Computed values

cubic Cl6 Li1 Rb2 Tl1 (Fm-3m, cubic) by GGA-PBEsol => volume 26.6 Å³/atom
ScKTe2 (P-3m1) by PET-OMat-S (machine-learned potential) => volume 33.3 Å³/atom
beta-Ga2O3 (C2/m), at 10 GPa by GGA-PBEsol => volume 10.0 Å³/atom [expt.: Ga2O3 (C2/m) at ambient pressure: volume = 10.44 Å³/atom (273 K, diffraction)]
t-HfO2 by rMS-RPBEl => volume 11.2 Å³/atom [expt.: HfO2 (P21/c): volume = 11.53 Å³/atom (diffraction)]
orthorhombic Ru3 Ta2 (Fmmm, orthorhombic) by SCAN+rVV10 => volume 15.4 Å³/atom
hexagonal Cu1 Hf1 Zn4 (P6/mmm, hexagonal) by r²SCAN => volume 14.8 Å³/atom
AlN (F-43m), +2% biaxial strain in the (001) plane by SCAN => volume 10.6 Å³/atom [expt.: unstrained AlN (P63mc): volume = 10.43 Å³/atom (diffraction)]
monoclinic Ag3 F7 Zr1 (Cm, monoclinic) by GGA-PBEsol => volume 14.6 Å³/atom